hexagonal PrH3O3: calculated and measured properties

### Lattice constant a
| source | value | notes |
|---|---|---|
| expt. | 6.45 Å | hexagonal |
| expt. | 6.48 Å | Y(OH)3 type |
| expt. | 6.47 Å | hexagonal |
| expt. | 6.454 Å | hexagonal |
| PBE | 6.536 Å | calculated |

### Density
| source | value | notes |
|---|---|---|
| expt. | 4.69 g/cm³ | - |
| expt. | 4730 kg/m³, or 4.73 g/cm³ | hexagonal |
| r2SCAN | 4.64 g/cm³ | calculated |
| PBE | 4.609 g/cm³ | calculated |

### Formation energy
| source | value | notes |
|---|---|---|
| expt. | -1419 kJ/mol, or -2.101 eV/atom | formation enthalpy, 298 K |
| expt. | -1441 kJ/mol, or -2.134 eV/atom | formation enthalpy, hexagonal |
| r2SCAN | -2.063 eV/atom | calculated |

### Lattice constant c
| source | value | notes |
|---|---|---|
| expt. | 3.77 Å | Y(OH)3 type |
| expt. | 3.769 Å | single crystal, single-crystal XRD |
| PBE | 3.738 Å | calculated |